Simulation summary

Formula	Space group	System	Method	Remark	Formation energy per atom [eV per atom]	observed
rhombohedral LiGaSn2O6	No. 146	-	PBE	-	-1.7	-
trigonal SnCSi2Te8	No. 156	-	PBEsol	-	0.6	-
tetragonal Li2PbNP	No. 123	-	PBE	-	0.0	-
LiCdF3	Pm-3m	-	LDA	-	-2.2	-
tetragonal BaMgIrO4	No. 107	-	PBE	doubtful: it includes the strain energy of another functional's geometry	-1.5	-
monoclinic GaAl2AsSb2	No. 6	-	PET-OMat-S (machine-learned potential)	-	-0.2	-
monoclinic ordered InP0.75As0.25	No. 8	-	SevenNet-0 (machine-learned potential)	-	-0.2	-
trigonal ordered W0.5Mo0.5Se1.75Te0.25	No. 156	-	SevenNet-0+D3(BJ) (machine-learned potential)	-	-0.6	-
ZrSe2	P21/c	-	PBEsol	-	-1.3	-
orthorhombic Ga2AlSbAs2	No. 44	-	r²SCAN	-	-0.4	-
rhombohedral YSc3AlN5	No. 160	-	PET-MAD-S 1.6 (machine-learned potential)	-	-1.9	-
cubic MnRh	No. 221	-	PET-OMat-S (machine-learned potential)	-	-0.2	-
Sc4C2Ge	R3m	-	LDA	-	-0.3	-
cubic Cr3Ge	No. 221	-	PBE+rVV10L	doubtful: it includes the strain energy of another functional's geometry	0.2	-
rhombohedral As8Te9	No. 166	-	PBE+D3(BJ)	-	0.0	-
tetragonal Al3P2As	No. 119	-	WC	-	-0.6	-
monoclinic RuPdGeSi	No. 4	-	BLYP	doubtful: this method may have relaxed the cell to another structure than the given one	-0.2	-
monoclinic GeTi2O6	No. 5	-	SevenNet-0 (machine-learned potential)	-	-2.6	-
trigonal InAsAl2P4	No. 156	-	LDA	-	-0.2	-
cubic LiCaSn2	No. 216	-	PBEsol	-	-0.3	-
TiZrN2	P-6m2	-	PBEsol	-	-1.8	-
monoclinic BaLu2Co2O7	No. 12	-	PBE+U	-	-2.7	-
tetragonal Li3PS4 (lithium thiophosphate)	No. 121	-	r²SCAN	-	-1.1	-
rhombohedral MnPbCl6	No. 146	-	rev-vdW-DF2	-	-1.1	-
trigonal In5GaP5Sb	No. 156	-	PET-MAD-S 1.6 (machine-learned potential)	-	-0.3	-
orthorhombic KTiZr2O6	No. 38	-	PBEsol	doubtful	-2.9	-
SnSi3C4	Cm	-	PBEsol	-	0.7	-
monoclinic copper germanium sulfide	-	-	r²SCAN+rVV10	doubtful: it includes the strain energy of another functional's geometry	-0.5	formation enthalpy -213.7 kJ/mol (298 K, EMF with Cu4RbCl3I2 solid electrolyte)
MnCdTe2	R3m	-	PET-OMat-S (machine-learned potential)	not the ground state	-0.3	-
monoclinic K2AuF4	No. 12	started as C2/m	PBE	-	-1.9	-
LaSF	P4/nmm	-	PBEsol	-	-3.2	-
hexagonal ordered Pd2Ge0.5Si0.5	No. 174	-	LAK	doubtful: it includes the strain energy of another functional's geometry	-0.5	-